Simulation summary

When ZnMoN2 in P63/mmc (-0.5% biaxial strain in the (0001) plane) is calculated with AM05, the E$_{strain}$ is 1.057 meV per atom and the direction-averaged in-plane stress σ$_{ip}$ (positive for tension) is -3.324 GPa. We ran HSE06 on Li$_2$Ga in Cmcm, #63 (+2% uniaxial strain along [010]) and found that its atomic volume is 16 Å^3/atom. In the lab, unstrained Li2Ga (Cmcm) shows a volume of 15.83 Å³/atom (diffraction). When TaTiW2 in Imm2 is calculated with PBEsol, the Poisson's ratio (Hill) is 0.340, the polycrystalline P-wave velocity is 4.681 km/s, the polycrystalline transverse sound velocity is 2.307 km/s and the elastic-constant Debye temperature T$_D$ is 305.1 K. We ran r2SCAN on Fe$_5$Ge in P$\bar{3}$m1, #164 and found that its E$_f$ is -0.1 eV per atom.